Q: What does MEAM (force field) give for Co9Cu5 (P3m1) (biaxial ε∥ = -2.4%, (0001) plane)?
A: The cell volume per atom is 11.1 Å³ per atom.

Task: estimate the DFT-LDA result for SnMoSe4 (P-6m2).
Answer: cell volume per atom 22.2 Å³ per atom

Q: What does SevenNet-0 (machine-learned potential) give for ScLuAl2O6 (P21/c)?
A: The cell volume per atom is 11.3 Å³ per atom.

In experiments on Cu (Fm-3m), the volume is 11.81 Å³/atom (diffraction).
Task: estimate the r2SCAN meta-GGA result for hcp Cu (P63/mmc).
Answer: cell volume per atom 11.5 Å³ per atom

Q: What does PET-OMat-S (machine-learned potential) give for Ni2Bi3 (P-3m1)?
A: The cell volume per atom is 23.1 Å³ per atom.

Task: estimate the DFT (PBEsol) result for ordered Hf0.5Zr0.5WMo (Imm2) (at a pressure of 9 GPa).
Answer: cell volume per atom 17.2 Å³ per atom

Task: estimate the r²SCAN+rVV10 result for NbW3Se8 (P-6m2) (biaxial ε∥ = +3%, (0001) plane).
Answer: cell volume per atom 22.0 Å³ per atom

Task: estimate the DFT (PBE) result for ScInAlN3 (Imm2).
Answer: cell volume per atom 11.1 Å³ per atom